- Ag2HgSiSe2S2 (C2): G0W0 from r²SCAN G0W0 Fermi surface complexity factor for electrons 1, electron effective mass m* from single-shot GW along the axis of smallest mass 0.17 m_0, G0W0 electron effective mass along the heaviest direction 0.23 m_0, assured electron complexity factor (G0W0) 1, assured G0W0 electron DOS effective mass 0.18 m_0
- monoclinic Dy₄MgS₇ (C2/m, monoclinic): r²SCAN+rVV10 bulk modulus B 78 GPa
- cubic Hf₃InN (Pm3̄m, cubic), (100)-oriented surface: r²SCAN specific surface energy 1.50 J/m2
- orthorhombic ThRu₂P₂ (Pnma, orthorhombic): Boltzmann equation in r²SCAN off-diagonal fraction κ_OD/κ_L at 300 K (BTE, r2SCAN) 1.73 %, lattice thermal conductivity anisotropy ratio κ_max/κ_min at 300 K (BTE, r2SCAN) 1.50, lowest principal lattice thermal conductivity at 300 K from the phonon Boltzmann equation with r2SCAN force constants 7.30 W m-1 K-1, average relative linewidth ⟨Γ/ω⟩ at 300 K from the r2SCAN phonon Boltzmann equation 0.86 %, κ_l,avg at T = 300 K (r²SCAN) 8.86 W m-1 K-1
- orthorhombic SbO(PO₄) (P2₁2₁2₁, orthorhombic): r²SCAN bulk modulus B 81 GPa
- Ti4NbGe3 (P-31m): r²SCAN cell volume per atom 16.4 A^3/atom
- trigonal YbMg₂Bi₂ (P3̄m1, trigonal): Boltzmann equation in r²SCAN+rVV10 (remark: without scattering by electrons) lattice thermal conductivity anisotropy ratio κ_max/κ_min at 300 K (BTE, r2SCAN) 1.35, lowest principal lattice thermal conductivity at 300 K from the phonon Boltzmann equation with r2SCAN force constants 3.86 W m-1 K-1, r2SCAN BTE lattice thermal conductivity at 300 K, averaged over x, y and z 4.32 W m-1 K-1 [experiment: thermal conductivity 2.62 W/(m K) (polycrystal, 295 K, less the electrons' part, measured total less Wiedemann-Franz electronic part)]
- cubic Rb₂HgAsI₆ (Fm3̄m, cubic), (110)-oriented surface: r²SCAN+rVV10 specific surface energy 0.18 J/m2
- BaGe2O5 (Cmce): phonons at Γ and the response to a field (r²SCAN) static dielectric constant ε_s (AMSET input) 13.5, effective phonon energy for polar optical scattering 52 meV
- monoclinic Sr₂YAg₅S₆ (C2/m, monoclinic): a photodiode's simulation (drift-diffusion, with HSE06's gap and AMSET on r²SCAN's bands) photodiode f_3dB 2.17 GHz, bandwidth × quantum efficiency 2.17 GHz, photocurrent density at saturation 187.0 A/cm², QE at 355 nm 100 %
- diamond (C): HSE cell volume per atom 5.6 A^3/atom [experiment: volume 5.67 Å³/atom (313 K, diffraction)]
- orthorhombic SrCu₄Si (Cmmm, orthorhombic): r²SCAN electrical resistivity due to phonon scattering at 300 K in the direction of highest conductivity (r²SCAN plus any spin-orbit coupling correction) 11.46 μΩ·cm